Computed values

## tetragonal B2TiW2 in P4/mbm, no. 127
r2SCAN results
volume: 11.3 Å³/atom

## tetragonal AgI2K2ORb in I4mm, no. 107
r2SCAN results
density: 3.721 g/cm³
mean distance to the nearest neighbour: 2.631 Å
lattice constant a: 5.557 Å
lattice constant c: 15.65 Å
mean distance from the Ag site to its first shell of neighbours: 2.068 Å

## orthorhombic Al4CuIr2Pt in C222, no. 21
HSE06 results
formation energy: -0.94 eV/atom

## Y2B2O4SeS in Cm
PBEsol results
transverse speed of sound in a polycrystal: 2.358 km/s
elastic Debye temperature: 298.1 K

## monoclinic S2Sc4SeSi in P2/m, no. 10
r2SCAN results
density of states within about 0.2 eV of the Fermi level: 0.388 states/eV per atom

## NiCo2Cd3 in P4/mmm, on the lattice of NiCo2Al3
HSE06 results
calculated band gap: 0.00 eV

## PtPbS in Pca21, on the lattice of PtSnS
SCAN results
remark: doubtful: the gap is so narrow that the bands may be crossed or inverted
calculated smallest direct gap: 0.389 eV

## tetragonal Ba2HfS2Se2 in I4/mmm, no. 139
LDA results
remark: doubtful
hole mass (harmonic mean over directions): 0.779 m_e

## BaCd2P2 in P-3m1
PBEsol results
calculated band gap: 0.72 eV
lab value: band gap = 1.46 eV (powder, photoluminescence)

## VPd in Pmma, -0.75% uniaxial strain along [100]
PBEsol results
lattice constant a: 4.290 Å
lattice constant b: 2.657 Å
lattice constant c: 4.774 Å
density: 9.605 g/cm³
mean distance to the nearest neighbour: 2.633 Å
shortest distance from Pd to its first shell of neighbours: 2.633 Å

## Pd, (111) biaxial strain, ε = -1.5%
r2SCAN results
phonon-limited resistivity at 300 K: 8.5 μΩ cm
lab value: unstrained Pd (fcc, Fm-3m): resistivity = 10.8 μΩ cm (273 K)

## hexagonal AlAsN2Ti4 in P-6m2, no. 187
PBEsol results
remark: without LO-TO splitting
highest zone-center phonon frequency: 587 cm-1

## monoclinic CdMg4Se6Zn in P2/m, no. 10
r2SCAN results
lowest optical phonon at the zone centre (negative if imaginary): 45.13 cm⁻¹

## GaAl2P2Sb in I-4m2
r2SCAN results
mean electron effective mass: 0.35 m_e

## Li2MgTiSe4 in P2/m
r2SCAN results
lowest optical phonon at the zone centre (negative if imaginary): -144.3 cm⁻¹

## Mn4HgSTe4 in R3m, on the lattice of Mg4HgSTe4
PBEsol results
net magnetic moment: 1.99 μB/atom